Calculated properties

When BeHg$_{3}$Te$_{2}$S$_{2}$ (Amm2) is calculated with PET-OMat-S (machine-learned potential), the mean atomic volume is 28.0 A^3/atom.

We ran PET-OMAD-S (machine-learned potential) on Sn$_{6}$Te$_{5}$ (C2/m) and found that its mean atomic volume is 30.3 A^3/atom.

We ran DFT-PBEsol on Cd$_{2}$Zn$_{4}$STe$_{4}$Se (Cm) and found that its mean atomic volume is 27.4 A^3/atom.

We ran r²SCAN+D3(BJ) on Au$_{2}$ClF$_{3}$ (C2) and found that its mean atomic volume is 17.1 A^3/atom.

We ran DFT-PBEsol on NiRu$_{2}$Cu$_{2}$Al$_{5}$ (Cm) and found that its mean atomic volume is 13.9 A^3/atom.

When NiWO$_{4}$ (P2/c) is calculated with MACE-MPA-0 (machine-learned potential) (remark: not the ground state), the mean atomic volume is 11.3 A^3/atom. In experiments on it, the volume is 10.65 Å³/atom (diffraction).

When Sc$_{2}$Mn$_{3}$ZnCd$_{3}$ (Cm) is calculated with DFT-PBEsol, the mean atomic volume is 15.9 A^3/atom.

We ran DFT-PBEsol on BaAu$_{2}$GaGe (P4/nmm) and found that its mean atomic volume is 22.0 A^3/atom.